Calculated properties

With PBEsol, we obtain for the neutral O self-interstitial (O_i) in GaAlO3 in No. 8 (30-atom cell, chemical potentials of the pure elements) a defect formation enthalpy ΔH_f of 1.90 eV.
With PBE, we obtain for a (11-20) slab of NiAg in No. 187 (film thickness 5.5 Å) (remark: doubtful) a net magnetization of 0.22 μ_B/atom.
With rev-vdW-DF2, we obtain for an As substitutional on Se (As_Se) in TaWS3Se in No. 156 (substitution level 1/4) (remark: doubtful: it includes the strain energy of another functional's geometry) a substitution energy of 1.62 eV.
With PBE, we obtain for a neutral Ga-on-Lu antisite in LuFeGaO4 in R3m (28-atom cell) an average outward displacement of the defect's nearest neighbors of -0.129 Å and a max. displacement of host atoms of 0.228 Å.
With r2SCAN, we obtain for Al substituting for Si (site 2 of 5) in Si5GeN8 in Cc (1 in 10) a unit-cell edge length a of 7.850 Å, a b-axis lattice constant of 13.70 Å, a unit-cell edge length c of 5.681 Å, an average distance from the impurity site to the 4 nearest atoms of 1.829 Å and an atomic volume change ΔΩ/Ω_0 of 1.705 %.
With PBEsol, we obtain for Si2COS in No. 9 a unit-cell edge length a of 9.319 Å, a b-axis lattice constant of 6.175 Å, a unit-cell edge length c of 5.451 Å, a crystallographic density D_x of 2.465 g/cm³, a mean distance to the closest neighbouring atom of 1.783 Å and a ∠(a, c) of the conventional cell of 93.04 °.
Calculations on a neutral vacancy on the S sublattice (V_S) in Rb2Li2SeS in No. 11 (24-atom supercell) with HSE06@PBE yield a calculated width of the largest electronic gap close to E_F of 2.267 eV and a calculated electronic gap between occupied and empty levels of 1.325 eV.
With r2SCAN, we obtain for a neutral vacancy on the As sublattice (V_As) (site 2 of 6) in GaAlAs2 in No. 8 (36-atom supercell) an average outward displacement of the defect's nearest neighbors of -0.217 Å and a max. displacement of host atoms of 0.348 Å.
Calculations on an In substitutional on Sn (In_Sn) (site 1 of 2) in a sheet of TaSn3Se8 (substitution level 1/6) with r2SCAN yield a WF of 5.66 eV.
With HSE06@PBE, we obtain for Mo3S4Se2 in No. 8 a calculated band gap of 1.27 eV.
Calculations on a Mo substitutional on W (Mo_W) in IrWO5 in No. 38 (substitution level 1/4) with revPBE (remark: doubtful: it includes the strain energy of another functional's geometry) yield a substitution energy of 0.53 eV.
With PBEsol, we obtain for a (110) slab of SrCaSbI in No. 123 (film thickness 16.5 Å) an IP of 3.46 eV.
With PBEsol, we obtain for Cd3Hg3S3Te2Se in No. 157 a highest Γ-point phonon frequency of the simulation cell of 263.6 cm-1 and a ΔH_mix relative to CdHgSTe (P3m1) and CdHgSSe (P3m1) of -0.873 meV atom⁻¹.
Calculations on a Ca substitutional on Sc (Ca_Sc) (site 1 of 2) in Sc3In2N5 in No. 12 (substitution level 1/9) with PBEsol yield a unit-cell edge length a of 10.59 Å, a b-axis lattice constant of 3.245 Å, a unit-cell edge length c of 7.909 Å, an average distance from the impurity site to the 6 nearest atoms of 2.365 Å and an atomic volume change ΔΩ/Ω_0 of 1.542 %.
Calculations on a (111) slab of fluorite-type CoSi2 in No. 225 (film thickness 6.1 Å) with PBEsol yield a mean distance to the closest neighbouring atom of 2.284 Å, a slab thickness between the outermost nuclei of 4.442 Å and a shortest interatomic distance of 2.276 Å.
Calculations on I substituting for Se (site 1 of 3) in NbMoSSe3 in P3m1 (1 in 12) with PBE+D2 yield a density of states N(E) averaged over approximately E_F ± 0.4 eV of 0.352 states/eV per atom.
Calculations on the (100) surface of Ga2AlAs2Sb in I-4m2 (4.2 Å film) with HSE06@PBE yield a calculated direct band gap of 1.626 eV.
Calculations on the (100) surface of LaIr2Si2 in I4/mmm (8.3 Å film) with vdW-DF-cx (remark: doubtful: it includes the strain energy of another functional's geometry) yield a surface energy per unit area of 2.15 J m⁻².
Calculations on a neutral vacancy on the Ba sublattice (V_Ba) in Ba2CuO2Br in No. 166 (24-atom supercell) with PBEsol yield a total spin magnetic moment of the cell of 2 μ_B and a highest spin moment of any atom of 0.269 μ_B.
Calculations on a (100) slab of HfTiO4 in No. 119 (film thickness 7.8 Å) with optB88-vdW (remark: doubtful: it includes the strain energy of another functional's geometry) yield a surface energy per unit area of 0.96 J m⁻².
With PBE, we obtain for the (001) surface of PdSe2 in Pa-3 (9.3 Å film) (remark: doubtful) a density of states N(E) averaged over approximately E_F ± 0.2 eV of 0.460 states/eV per atom.
With PBE, we obtain for the (10-10) surface of Zr2CN in R-3m (4.7 Å film) (remark: doubtful: it includes the strain energy of another functional's geometry) a surface energy per unit area of 3.12 J m⁻².
Calculations on CsMgBr3 in No. 166 with PBE (remark: doubtful: it includes the strain energy of another functional's geometry) yield a formation energy from the elements of -1.74 eV per atom.
With PBE, we obtain for the (110) surface of GeAlAsSe in P4/mmm (13.7 Å film) a WF of 4.16 eV.
Calculations on K3AgSe2O8 in P-3m1 with PBE (remark: doubtful) yield a directionally averaged hole effective mass (harmonic mean) of 2.277 m₀.
Calculations on a neutral vacancy on the Y sublattice (V_Y) in LaYO3 in No. 156 (30-atom supercell) with r2SCAN yield a calculated width of the largest electronic gap close to E_F of 3.934 eV and a calculated electronic gap between occupied and empty levels of 0.528 eV.
With PET-OMat-S (machine-learned potential), we obtain for WCu5 in P6322 (remark: without LO-TO splitting) a highest-frequency Γ mode without LO–TO splitting of 227 cm-1.
With PBE+D3(BJ), we obtain for a Br substitutional on Se (Br_Se) in TiSnS3Se in No. 156 (substitution level 1/4) a substitution energy of -0.67 eV.
With PBE0@PBE, we obtain for a sheet of HfZrS4 in C2/m (2 layers) a CBM depth below vacuum of 4.60 eV.
With r2SCAN, we obtain for an Ag substitutional on Mg (Ag_Mg) in MgCd3O4 in No. 38 (substitution level 1/4) a calculated width of the largest electronic gap close to E_F of 0.420 eV and a calculated electronic gap between occupied and empty levels of 0.420 eV.
Calculations on the (010) surface of In4AlGaAs6 in Cm (12.6 Å film) with PBEsol yield a surface energy per unit area of 0.57 J m⁻².
Experiment gives SrSnO3 (Pnma) a band gap of 3.9 eV (powder, 295 K, UV-Vis-NIR reflectance). Calculations on tetragonal SrSnO3 in I4/mcm with PBEsol yield a calculated band gap of 1.82 eV.